Simulation summary

AgBa2O6Ru in Pmmn; r²SCAN; average volume per atom 14.3 Å^3/atom
Cu3TiTe4 in P-43m; r2SCAN+rVV10; average volume per atom 25.1 Å^3/atom
GaLa12Si5 in Immm; r²SCAN; average volume per atom 30.1 Å^3/atom
Cl8CsH2Pa in P-1; r2SCAN+rVV10; average volume per atom 26.8 Å^3/atom
P2Y3 in Pnma; r²SCAN; average volume per atom 23.5 Å^3/atom
AuPdPt4 in P4/mmm; r²SCAN; average volume per atom 15.6 Å^3/atom
AgBr4CsMg in P21/m; r2SCAN+rVV10; average volume per atom 32.3 Å^3/atom
Pt2RhSb in Cmmm; r²SCAN; average volume per atom 16.4 Å^3/atom
NaCmSe2 in R-3m; r2SCAN+rVV10; average volume per atom 26.2 Å^3/atom
P2VW in Pmc21; r²SCAN; average volume per atom 14.0 Å^3/atom
Bi2La4PS in Imma; r2SCAN+rVV10; average volume per atom 31.1 Å^3/atom
C4H12F6N2Si in C2/c; r2SCAN+rVV10; average volume per atom 8.3 Å^3/atom [expt.: volume 8.86 Å³/atom (293 K, diffraction)]
Li5CrBr8 in Cmmm; r2SCAN+U; average volume per atom 23.1 Å^3/atom
AsRhSe in Pca21; r²SCAN; average volume per atom 17.7 Å^3/atom
MoNaO5Si in C2/c; r2SCAN+U; average volume per atom 11.9 Å^3/atom
CuO6RuSr in C2; r2SCAN+U; average volume per atom 13.4 Å^3/atom
BiSb2 in Cm; r2SCAN+rVV10; average volume per atom 32.4 Å^3/atom
Br8Ge2KSb in P-1; r2SCAN+rVV10; average volume per atom 33.5 Å^3/atom
O4SSr in Pnma; r²SCAN; average volume per atom 14.0 Å^3/atom [expt.: volume 12.83 Å³/atom (diffraction)]
In5Te8Zn in C2; r2SCAN+rVV10; average volume per atom 34.9 Å^3/atom
Cl5Cu6O8PbSe2 in C2/m; r2SCAN+U+rVV10; average volume per atom 16.9 Å^3/atom [expt.: volume 17.23 Å³/atom (diffraction)]
AgGdI6Tl2 in P-3; r2SCAN+rVV10; average volume per atom 40.2 Å^3/atom
Al2Co3Y in P6/mmm; r²SCAN; average volume per atom 14.8 Å^3/atom
Au5CuGa2 in Pbam; r²SCAN; average volume per atom 16.9 Å^3/atom
AgO5PbPu in C2/c; r2SCAN+U; average volume per atom 16.9 Å^3/atom
AgCaCu2In3Y2 in Amm2; r²SCAN; average volume per atom 22.0 Å^3/atom
La3MgZn in Cmcm; r²SCAN; average volume per atom 30.7 Å^3/atom
Li2Ba3Si2 in Pbcm; r²SCAN; average volume per atom 30.3 Å^3/atom
Ag2PdSr4 in C2/m; r²SCAN; average volume per atom 34.9 Å^3/atom
In2La4Mg in R-3m; r²SCAN; average volume per atom 33.5 Å^3/atom
Ca2GaRh2Zn3 in Cm; r²SCAN; average volume per atom 18.7 Å^3/atom
CoNiY2 in P21/m; r²SCAN; average volume per atom 20.4 Å^3/atom